VTi2N3 (space group Immm, No. 71)
functional: PBE
volume: 9.3 Å³/atom

Au2CdSiTe4 (space group I-4, No. 82)
functional: r2SCAN+rVV10
volume: 30.3 Å³/atom

Al7Ag2Ca9 (space group Pmmm, No. 47)
functional: r2SCAN
volume: 30.6 Å³/atom

LiGeI3 (space group P3m1)
functional: r2SCAN+D4
volume: 34.4 Å³/atom

Lu3RbCs2O6 (space group Cmcm, No. 63)
functional: HSE06
volume: 17.3 Å³/atom

RbPO3 (space group P21/c, No. 14)
functional: r2SCAN+rVV10
volume: 16.1 Å³/atom
experimental value: volume = 16.50 Å³/atom (diffraction)

SnFeF6 (space group R-3, No. 148)
functional: r2SCAN
volume: 13.7 Å³/atom
experimental value: volume = 14.09 Å³/atom (diffraction)

CsCl-type RuSi (space group Pm-3m)
functional: HSEsol
volume: 12.0 Å³/atom

As2TeSe2 (space group C2/m, No. 12)
functional: rev-vdW-DF2
volume: 25.7 Å³/atom

C15 Ir2La
functional: PBE
volume: 19.3 Å³/atom
experimental value: volume = 18.92 Å³/atom (diffraction)

MgGeP2 (space group P41212, No. 92)
functional: r2SCAN
volume: 23.0 Å³/atom

Pt2TlS3 (space group P-3m1, No. 164)
functional: r2SCAN
volume: 22.3 Å³/atom

NdRu2P2 (space group I4/mmm)
functional: r2SCAN
volume: 16.9 Å³/atom

BeEuCs4Te4 (space group I222, No. 23)
functional: PBE
volume: 46.8 Å³/atom

HoBS3 (space group P63/m, No. 176)
functional: r2SCAN+rVV10
volume: 21.8 Å³/atom

Cd2AuGaO4 (space group P-3m1)
functional: r2SCAN
volume: 14.0 Å³/atom